DFT results

At the BEEF-vdW level, Co8Al3C (P422) (on the lattice of W8Al3C) shows a net magnetic moment μ of 0.99 μ_B/atom. At the DFT-PBEsol level, MgPd3Cu2 (P-3m1) (remark: without LO-TO splitting) shows a maximum zone-center phonon frequency (no LO-TO splitting) of 311 cm-1. At the optPBE-vdW level, HfTaNi4Si4 (Cmmm) shows a lowest zone-center optical phonon frequency (negative if imaginary) of 87.82 cm-1. According to DFT-r2SCAN, Ag2ZnGeSe2Te2 (C2) has a volume of 27.6 Å³ per atom. At the SevenNet-0 (machine-learned potential) level, ScInBiO2 (I4mm) (remark: doubtful: the cell and its end members may not have kept one structure) shows an energy of mixing ΔE_mix (reference states: Sc2BiO2 and In2BiO2, both in space group I4/mmm) of -58.16 meV per atom. According to r2SCAN+D3(BJ), CdSnS3 (R-3) has an average electron effective mass of 0.11 mₑ. According to DFT (LDA), MgZn3Se2Te2 (P3m1) has a hole effective mass (harmonic mean over directions) of 0.242 mₑ. According to DFT-PBEsol, CaAg2GaGe (I4mm) has an elastic stiffness constant C33 of 112.0 GPa, an elastic stiffness constant C44 of 26.78 GPa, a Poisson's ratio (Voigt–Reuss–Hill average) of 0.356, a polycrystalline longitudinal elastic wave velocity v_l of 3.978 km/s, a shear sound speed (polycrystalline) of 1.881 km/s and a Θ_D (elastic) of 232.6 K. At the HSE06+BSE level, KCa2InBr6 (R3) shows a refractive index at λ = 589 nm from the Bethe–Salpeter equation of 2.091. At the DFT-r2SCAN level, YInSSe (R3m) shows an E_form of -1.56 eV per atom. According to rVV10, HfSe2I2 (C2/m) has a bulk modulus B of 21 GPa. According to PET-MAD-S 1.6 (machine-learned potential), hcp zirconium (shear strain of +1.5% between the [11-20] and [0001] directions) has a strain energy of 0.475 meV per atom and a shear stress component of 0.377 GPa. At the DFT-PBEsol level, LaSc2AlN4 (R3m) shows an elastic stiffness constant C33 of 409.6 GPa, an elastic stiffness constant C44 of 103.0 GPa, a Poisson's ratio (Voigt–Reuss–Hill average) of 0.276, a polycrystalline longitudinal elastic wave velocity v_l of 7.571 km/s, a shear sound speed (polycrystalline) of 4.214 km/s and a Θ_D (elastic) of 612.0 K. According to DFT-r2SCAN, Ta2Hf2MoP5 (P-6m2) (cell parameters taken from Ta2Nb2MoP5) has an electrical resistivity at 300 K of 83.0 μΩ cm. At the DFT-r2SCAN level, TaMo3 (Immm) shows a largest Ta–ligand distance in the first coordination shell of 2.787 Å. According to PET-MAD-S 1.6+D3(BJ) (machine-learned potential), RhBr3 (rhodium tribromide) (C2/m) (at 2 GPa) has a volume of 24.3 Å³ per atom. According to DFT-PBEsol, BaZnS2O8 (R-3) has a total (electronic + ionic) dielectric constant of 9.7. At the DFT-r2SCAN level, CsAsF4 (cesium tetrafluoroarsenite) (C2) shows a volume of 21.3 Å³ per atom. Experimentally, CsAsF4 (P21) has a volume of 21.10 Å³/atom (diffraction). According to HISS, TaIrGe (F-43m) (+2% biaxial strain in the (110) plane) has a theoretical E_g of 1.81 eV. Measurements on unstrained TaIrGe (cubic half-Heusler (LiAlSi-type), F-43m) find a band gap of 1.64 eV (ceramic, 300 K, UV-vis diffuse reflectance). According to DFT-r2SCAN, CsAgOsO4 (I-4) has an average electron effective mass of 1.01 mₑ. At the DFT-PBEsol level, ordered Cd0.6Zn0.4S (I-4m2) (remark: without LO-TO splitting) shows a maximum zone-center phonon frequency (no LO-TO splitting) of 310 cm-1. According to DFT-r2SCAN, Sc3As2S (Immm) (at 20 GPa) has a lowest zone-center optical phonon frequency (negative if imaginary) of 121.0 cm-1. At the DFT-HSE06 level, KScZr2O6 (Imm2) shows an average electron effective mass of 1.43 mₑ. At the DFT-HSE06 level, Sb3Al2P3As2 (Imm2) shows a volume of 25.9 Å³ per atom. At the WC level, Sr3Al2Se6 (I4/mmm) shows an electronic DOS in a window of about ±0.4 eV centered on the Fermi energy of 0.124 states/eV per atom. According to r2SCAN+rVV10, Pb3Sn3SeS5 (Cm) (remark: doubtful) has an average electron effective mass of 0.25 mₑ. At the PET-OMAD-S (machine-learned potential) level, CaZnAl (P4/nmm) shows a volume of 22.1 Å³ per atom. At the DFT (LDA) level, ZnTl2SnAs4 (I-42m) (remark: doubtful: it includes the strain energy of another functional's geometry) shows an E_form of 0.01 eV per atom. According to DFT-r2SCAN, BaCaIn2N2 (Imma) (cell parameters taken from BaSrIn2N2) has an avg. NN distance r_NN of 2.239 Å and a mean bond length between the Ca site and its 5 nearest neighbours of 2.755 Å. At the PET-OMAD-S (machine-learned potential) level, LaAuSi2 (R-3m) (remark: doubtful: it relaxed to a cell whose proportions differ from the given one's by over 8%) shows a bulk modulus B of 78 GPa. At the DFT-PBEsol level, Bi2InSe4Cl (C2/m) (remark: doubtful) shows a mean electronic dielectric constant ε_∞ of 13.81 and a directionally averaged long-wavelength refractive index of 3.716. According to DFT-PBEsol, SrCaMgPSb (Cmc21) has a shear sound speed (polycrystalline) of 2.693 km/s and a Θ_D (elastic) of 293.7 K.